Compound & Symmetry & Method & Remark & B/G & Longitudinal speed of sound [km/s] & Transverse sound velocity [km/s] & Mean acoustic wave velocity [km/s] & Debye temperature (Θ$_D$) [K] & κ$_{ph}$,min [W m⁻¹ K⁻¹] & lab value \\
\hline
Ba2SrO3 & P-3m1 & r2SCAN & - & 1.89 & 4.90 & 2.73 & 3.04 & 334 & 0.79 & - \\
CaMg2Cu2Ge2 & R-3m & r2SCAN & metallic, and in good metals electrons carry most of the heat & 1.39 & 5.27 & 3.19 & 3.53 & 397 & 0.93 & - \\
vanadium selenide (VSe$_2$) & R3m & r2SCAN+rVV10 & - & 1.70 & 3.70 & 2.12 & 2.36 & 256 & 0.59 & VSe2 (1T, charge density wave state, P-3m1): Debye temperature 213 K (calorimetric, relaxation calorimetry) \\
YWN3 & P21/m & r2SCAN & - & 2.22 & 4.96 & 2.63 & 2.94 & 350 & 0.91 & - \\
Na$_2$Mg(SeO$_4$)$_2$·2H$_2$O & P$\bar{1}$ & r2SCAN & - & 1.80 & 4.99 & 2.82 & 3.14 & 423 & 1.2 & - \\
Sr$_3$TeSe$_2$ & P$\bar{3}$m1 & r2SCAN+rVV10 & - & 1.53 & 4.14 & 2.45 & 2.71 & 253 & 0.49 & - \\
La-Ru-Pd compound La$_4$RuPd$_2$ & C2/m & r2SCAN & metallic, and in good metals electrons carry most of the heat & 3.00 & 3.16 & 1.52 & 1.71 & 167 & 0.37 & - \\
Ti2Bi & I4/mmm & r2SCAN & metallic, and in good metals electrons carry most of the heat & 2.20 & 3.92 & 2.09 & 2.33 & 249 & 0.58 & - \\